Simulation summary

| Formula | Symmetry | Case | Functional | Theoretical smallest direct gap [eV] | expt. |
|---|---|---|---|---|---|
| InAlN₂ | #160 | -1% equibiaxial strain in (0001) | LDA | 0.906 | Al0.5In0.5N (alloy, wurtzite, P63mc): optical gap = 2.56 eV (film, sputtered on sapphire, degenerate n-type 10^20-10^21 cm-3, Burstein-Moss shifted) |
| cubic perovskite CsCaBr₃ | - | - | HSE06@PBE | 5.809 | - |
| sulvanite-type Cu₃NbSe₄ | - | - | PBEsol | 1.788 | smallest direct gap = 2.45 eV (powder, optical absorption) |
| layered LiRhO2 | R-3m | - | PBEsol | 1.407 | - |
| wurtzite BeO | - | P = 10 GPa | HSE03 | 9.729 | BeO (wurtzite, P63mc) at ambient pressure: band gap = 10.6 eV |
| rocksalt CsF | - | - | PBEsol | 5.637 | - |
| wurtzite AlN | P63mc | - | LDA | 4.205 | band gap = 6.2 eV (2H, 300 K) |
| GaBAsSb | R3m | - | HSE06@PBE | 1.485 | - |
| GaBP₂ | #156 | +1% equibiaxial strain in (0001) | GW (G0W0 from PBE) | 1.684 | - |
| CaB2SnO6 | R-3 | - | PBE | 4.124 | - |
| GaScN₂ | #156 | - | PBEsol | 2.281 | - |
| cubic BAs | #216 | +2.25% equibiaxial strain in (001) | revPBE | 2.898 | unstrained BAs (F-43m): smallest direct gap = 4.12 eV (298 K, ellipsometry) |
| SiSn | #187 | under biaxial strain of -2.4% in the (0001) plane, other dimensions fixed | PBE0 | 1.728 | - |
| CdHgS₂ | #115 | - | PBEsol | 0.188 | - |
| Cu2O | Pn-3m | at 4 GPa | TPSS | 0.586 | Cu2O (cuprite, Pn-3m) at ambient pressure: band gap = 2.0 eV |
| InAlPAs | #156 | - | GW (G0W0 from PBEsol) | 1.900 | - |